First-principles data

Sr₃S₂Se (P3̄m1, #164), with the lattice vectors of Ba₃S₂Se
functional: HSE06+BSE
BSE refractive index at 589 nm: 2.468

Mn₂FeSi (P4/mmm, #123), with the lattice vectors of Mn₂FeZn
functional: DFT-LDA
magnetization M: 0.89 μB/atom

Nb₆PtAg (Pm3̄, #200)
functional: DFT (PBEsol)
enthalpy of formation: -0.14 eV/atom

Mo₆AgNi (Pm3̄, #200)
functional: MS1
remark: doubtful
density of electronic states g(E) within roughly 0.2 eV on either side of the Fermi level: 0.886 states/eV per atom

LuAgZn₂ (R3̄m, #166), with the lattice vectors of LaAgZn₂
functional: r2SCAN meta-GGA
density of electronic states g(E) within roughly 0.2 eV on either side of the Fermi level: 0.702 states/eV per atom
mean magnitude of the group velocity on the Fermi surface: 5.848 10⁵ m/s
Drude plasma energy ħω_p averaged over directions: 5.941 eV
basal-plane Drude plasma energy ħω_p: 6.396 eV
free-carrier plasma energy in the c direction: 4.906 eV
direction-averaged ρλ: 10.01 10⁻¹⁶ Ω m²

PbCd2Te3 (Pmn21)
functional: r2SCAN meta-GGA
directionally averaged hole effective mass (harmonic mean): 0.456 m_0

Sc2Au3In2 (R-3m)
functional: optB88-vdW
remark: doubtful: it includes the strain energy of another functional's geometry
enthalpy of formation: -0.57 eV/atom

TaPt (Pmma, #51)
functional: HSE06 hybrid DFT
density of electronic states g(E) within roughly 0.2 eV on either side of the Fermi level: 0.624 states/eV per atom
mean magnitude of the group velocity on the Fermi surface: 4.712 10⁵ m/s

Ba₄TeSe₃ (R3̄m, #166)
functional: DFT (PBEsol)
lowest optical-branch frequency at the BZ center (negative for an imaginary mode): 47.16 cm-1
⟨ε∞⟩: 5.740
mean long-wavelength refractive index: 2.396
optical birefringence (extraordinary minus ordinary): -0.009

Ga₅P₄Sb (Cm, #8)
functional: DFT (PBEsol)
remark: doubtful
directionally averaged hole effective mass (harmonic mean): 0.173 m_0

monoclinic wolframite-type copper tungstate (P2/c, #13)
functional: vdW-DF-cx
remark: not the ground state; doubtful: the run may have ended in a false, metastable or unconverged electronic or spin state
density of electronic states g(E) within roughly 0.4 eV on either side of the Fermi level: 0.446 states/eV per atom
maximum spin magnetic moment on a single atom: 0.000 μB
expt.: CuWO4 (triclinic cuproscheelite, P-1): ordered moment = 0.67 μB (for Cu)

Zr2TiS2Se4 (C2/m)
functional: rVV10
isotropic shear modulus μ (Hill approximation): 23.01 GPa
Hill-averaged Young's modulus: 57.12 GPa
largest normal-mode wavenumber at the simulation cell's Brillouin-zone center: 302.5 cm-1
Voigt-Reuss-Hill Poisson ratio ν_VRH: 0.241

NbNi₂Si₃ (P4̄m2, #115)
functional: RPA@r2SCAN
enthalpy of formation: -0.26 eV/atom

Cu2Sb-type MnAlGe (P4/nmm), +1% biaxial strain in the (110) plane
functional: r2SCAN+rVV10
atomic volume: 14.9 Å^3/atom
expt.: unstrained MnAlGe (P4/nmm): volume = 15.15 Å³/atom (diffraction)

ZrPdGa (P6̄m2, #187), with the lattice vectors of NbPdGa
functional: HSE06 hybrid DFT
computed bandgap: 0.00 eV

KClF2 (R-3m)
functional: DFT (PBEsol)
atomic volume: 23.0 Å^3/atom

W₂TiSiC₄ (P3m1, #156), +1% biaxial strain parallel to (0001)
functional: r2SCAN meta-GGA
atomic volume: 12.4 Å^3/atom

Ba2LuFeO6 (Fm-3m)
functional: LDA (VWN)+U
remark: not the ground state
maximum spin magnetic moment on a single atom: 2.734 μB

CoNiCu10 (C2/m)
functional: mBEEF
atomic volume: 11.2 Å^3/atom

Ba₃Lu₂S₆ (I4/mmm, #139)
functional: r2SCAN meta-GGA
remark: without LO-TO splitting
highest-frequency Γ mode without LO–TO splitting: 360 cm-1

SnHg₃SeTe₃ (R3m, #160)
functional: r2SCAN meta-GGA
density of electronic states g(E) within roughly 0.2 eV on either side of the Fermi level: 0.291 states/eV per atom

La₂MnSn (R3m, #160)
functional: DFT (PBEsol)
remark: not the ground state
atomic volume: 25.7 Å^3/atom

NaAuSnSe2 (P2/c)
functional: r2SCAN meta-GGA
static dielectric constant ε0: 20.2

Cd2AlNO2 (Cmc21)
functional: DFT-LDA
remark: doubtful: it includes the strain energy of another functional's geometry
enthalpy of formation: -1.47 eV/atom